1. ScAlO3 (R3c, rhombohedral), ε_biax = +3% in the (0001) plane: GW (G0W0 from PBEsol) calculated energy band gap 6.69 eV
2. BaPbTi2O6 (P4/mmm, tetragonal), at p = 5 GPa: optB88-vdW (remark: doubtful: the k-points may have missed a band edge, or a crossing of bands) calculated energy band gap 1.94 eV
3. HfZrS4 (P-3m1, trigonal), at p = 4 GPa: DFT (r2SCAN) calculated energy band gap 0.51 eV
4. Sn2CGe (Pm, monoclinic), at p = 12 GPa: PW91 calculated energy band gap 0.00 eV
5. SiAs2O7 (P6_3/m, hexagonal): HSE06@PBE calculated energy band gap 4.83 eV
6. In2AlPAs2 (Imm2, orthorhombic): HSE06@PBE calculated energy band gap 1.26 eV
7. Zn2SSe (R3m, rhombohedral): DFT (LDA) calculated energy band gap 1.15 eV
8. Cd5Sn (R32, rhombohedral): optB88-vdW calculated energy band gap 0.00 eV
9. scheelite-type ZrSiO4, ε_biax = +0.5% in the (001) plane: HSE06@PBE calculated energy band gap 6.26 eV [measured: unstrained ZrSiO4 (amorphous): band gap 6.0 eV]
10. zinc-blende SiGe (F-43m), at 4 GPa: DFT (LDA) calculated energy band gap 0.36 eV [measured: Si0.5Ge0.5 (alloy, amorphous): optical gap 1.45 eV (film, hydrogenated a-Si,Ge:H, about 50 at.% Ge, glow discharge, Tauc plot)]
11. Al2PAs (P-4m2, tetragonal), same cell size and shape as Ga2PAs: DFT-PBE calculated energy band gap 1.27 eV
12. Ti3C2Si MAX phase, +1% axial strain in the [1-100] direction: TPSS calculated energy band gap 0.00 eV [measured: unstrained Ti3C2Si (P63/mmc): band gap 0 eV (a metal, no gap)]
13. AlSb (F-43m): WC calculated energy band gap 1.13 eV [measured: band gap 1.62 eV (300 K)]
14. ScAlN2 (R-3m, rhombohedral): HSEsol+SOC calculated energy band gap 1.87 eV
15. rutile GeO2 (P4_2/mnm, tetragonal), at p = 6 GPa: DFT (LDA) calculated energy band gap 1.80 eV [measured: GeO2 (rutile, P42/mnm) at ambient pressure: band gap 4.6 eV (single crystal, spectroscopic ellipsometry)]
16. SnF2 (Fm-3m, cubic): HSE06@PBE calculated energy band gap 4.26 eV